Computed values

tetragonal InNb3 (P4/mmm, tetragonal) / HSE / cell volume per atom 18.7 A^3/atom [measured: InNb3 (Pm-3n): volume 18.64 Å³/atom (diffraction)]
MgZn2Se3 (Cm) / r²SCAN / cell volume per atom 23.9 A^3/atom
tetragonal Al2Co3W (P4/mmm, tetragonal), +1.5% (001) biaxial strain / MS-PBEl / cell volume per atom 12.0 A^3/atom
Na2HgCl4 (Cmmm) / PET-OMat-S+D3(BJ) (machine-learned potential) / cell volume per atom 24.7 A^3/atom